DFT-r2SCAN predicts that arsenic at the titanium position in AlB2-type titanium diboride (1/8 substitution) has an a of 3.037 angstrom, a c-axis lattice parameter of 3.286 angstrom, a ⟨d⟩ from the doped site to its 12 NNs of 2.439 angstrom and a volume change per atom of 2.818 %.
DFT-r2SCAN predicts that bismuth at the zinc position in ZnInGeAs3 (Cm) (1/6 substitution) has an a of 13.66 angstrom, a lattice parameter b of 4.194 angstrom, a c-axis lattice parameter of 5.849 angstrom, a ⟨d⟩ from the doped site to its 4 NNs of 2.827 angstrom and a volume change per atom of 3.564 %.
DFT-PBEsol predicts that sodium at the lanthanum position (site 1 of 2) in cubic lanthanum(III) oxide (1/16 substitution) has an a of 11.27 angstrom, a ⟨d⟩ from the doped site to its 6 NNs of 2.585 angstrom and a volume change per atom of -0.194 %.
DFT-r2SCAN gives NiIr2Si2 (C2/m) an a of 6.804 angstrom, a lattice parameter b of 3.938 angstrom, a c-axis lattice parameter of 5.001 angstrom, a ρ of 12.38 g cm⁻³, a mean nearest-neighbour (NN) spacing of 2.382 angstrom and an average distance from Ni to its 6 nearest neighbors of 2.450 angstrom.
DFT-r2SCAN gives Zn substituting for B in Ag2AlBS4 (I-4) (1 in 5) an a of 5.602 angstrom, a c-axis lattice parameter of 9.745 angstrom, a ⟨d⟩ from the doped site to its 4 NNs of 2.292 angstrom and a volume change per atom of 2.526 %.
DFT-r2SCAN predicts that Sn5Ge3Si4 (Pm) has an a of 7.341 angstrom, a lattice parameter b of 4.197 angstrom and a c-axis lattice parameter of 10.31 angstrom.
DFT-PBEsol gives gold at the cobalt position in NpCo2 (Fd-3m) (1/16 substitution) (remark: doubtful) an a of 6.887 angstrom and a ⟨d⟩ from the doped site to its 6 NNs of 2.494 angstrom.
HSE06+D3 gives AgSe2TaO7 (Cmcm) an a of 10.83 angstrom, a lattice parameter b of 7.974 angstrom, a c-axis lattice parameter of 7.277 angstrom, a ρ of 5.908 g cm⁻³, a mean nearest-neighbour (NN) spacing of 1.807 angstrom and an average distance from Se to its 3 nearest neighbors of 1.709 angstrom. When AgSe2TaO7 (Cmcm) is measured, a = 10.792 Å (single crystal, 295 K, single-crystal X-ray diffraction, on the paper's own axes).
DFT-PBEsol predicts that ordered VMn2Ge0.5Si0.5 (P4/mmm) has an a of 3.991 angstrom and a c-axis lattice parameter of 5.647 angstrom.
DFT-r2SCAN gives IrZnIn2 (P6_3/mmc) an a of 4.442 angstrom, a c-axis lattice parameter of 8.609 angstrom, a ρ of 11.00 g cm⁻³, a mean nearest-neighbour (NN) spacing of 2.712 angstrom and a shortest interatomic distance of 2.565 angstrom.
DFT-r2SCAN gives copper at the nickel position in Zr2Ni2Ag (P4/mbm) (1/12 substitution) an a of 7.096 angstrom, a c-axis lattice parameter of 3.285 angstrom, a ⟨d⟩ from the doped site to its 9 NNs of 2.709 angstrom and a volume change per atom of 0.432 %.
DFT-HSE06 predicts that ScSeS (C2/m) has an a of 14.12 angstrom, a lattice parameter b of 3.811 angstrom, a c-axis lattice parameter of 5.152 angstrom, a ρ of 3.784 g cm⁻³, a mean nearest-neighbour (NN) spacing of 2.506 angstrom and an interaxial angle β in the conventional cell of 99.14 °.
DFT-r2SCAN predicts that MgSiPAs (I2_12_12_1) has an a of 5.779 angstrom, a lattice parameter b of 5.853 angstrom and a c-axis lattice parameter of 10.44 angstrom.
DFT-r2SCAN gives silicon at the gallium position (site 2 of 3) in ordered In0.5Ga0.375Al0.125Sb (Cm) (1/6 substitution) an a of 29.39 angstrom, a lattice parameter b of 4.524 angstrom, a c-axis lattice parameter of 7.779 angstrom, a ⟨d⟩ from the doped site to its 4 NNs of 2.677 angstrom and a volume change per atom of 0.353 %.
DFT-r2SCAN gives indium at the tin position in SrLa2SnO6 (P2_1/c) (1/4 substitution) an a of 9.115 angstrom, a lattice parameter b of 5.699 angstrom, a c-axis lattice parameter of 6.028 angstrom, a ⟨d⟩ from the doped site to its 6 NNs of 2.208 angstrom and a volume change per atom of -0.096 %.
DFT-r2SCAN gives Ag2CuAl2 (Imm2) an a of 2.933 angstrom, a lattice parameter b of 3.774 angstrom and a c-axis lattice parameter of 13.87 angstrom.